With PET-OMat-S (machine-learned potential), we obtain for CuPt-ordered Ga2PAs (R3m) a lowest optical phonon at the zone centre (negative if imaginary) of 65.39 cm⁻¹.
Calculations on RuMnCoSi (F-43m) with PBEsol yield a magnetic moment of 1.00 μB per atom. In experiments on RuMnCoSi (alloy, Fm-3m), the saturation moment per atom is 0.98 μB (3 K, vibrating sample magnetometry).
With PBEsol, we obtain for RuCo<sub>2</sub>Pt<sub>3</sub>Ni<sub>2</sub> (P4mm) a magnetic moment of 0.48 μB per atom.
Calculations on CeC<sub>3</sub>O<sub>6</sub>H<sub>3</sub> (R3m) (-1% isotropic strain within the (0001) plane) with PBEsol yield a strain normal to the (0001) plane of 0.882 %.